Simulation summary

Crystal; Space group; System; Functional; Remark; Result; measured
Ge2Ga2Te5; P-3m1; -; DFT (r2SCAN); doubtful: it includes the strain energy of another functional's geometry; ΔH_f -0.10 eV atom⁻¹; -
Ti3Mo3C2N4; P-3m1; -; PET-MAD-S 1.6 (machine-learned potential); -; "single-crystal elastic constant C44 181.9 GPa; ν_H 0.244; isotropic aggregate V_P 8.570 km s⁻¹; transverse wave speed c_T in a polycrystalline solid 4.986 km s⁻¹; elastic Debye temperature θ_D 759.5 K"; -
NbGaRb4F12; P-3m1; in the Rb4GaVF12 lattice; DFT (PBEsol); doubtful: the result may have an error that comes from the set-up or the analysis; hole conductivity effective mass (directional harmonic mean) 6.684 m₀; -
CeO2; I41/amd; -; DFT (PBE); -; "lowest q = 0 optical phonon frequency ν_opt (minus sign if imaginary) 111.3 cm^-1; average ε_∞ 5.769"; CeO2 (Fm-3m): electronic permittivity = 5.31 (single crystal, transmissivity and reflectivity)
γ-CuBr; F-43m; +1% (111) biaxial strain; DFT (PBE); doubtful; ⟨σ_∥⟩ (tension positive) 0.683 GPa; -
SnSi3; P-4m2; -; SevenNet-0 (machine-learned potential); without LO-TO splitting; highest optical phonon frequency at Γ 413 cm^-1; -
Ga2HgCa2O6; R-3m; -; DFT (PBEsol); -; "D_calc 4.836 g/cm^3; mean nearest-neighbour distance 1.912 Å; unit cell dimension a 5.826 Å; lattice parameter c 18.09 Å; ⟨d⟩ from the Ca site to its 3 NNs 2.259 Å"; -
Na4Br3Cl; Pm-3m; at 1.5 GPa; rev-vdW-DF2; -; conduction-band effective mass 0.32 m₀; -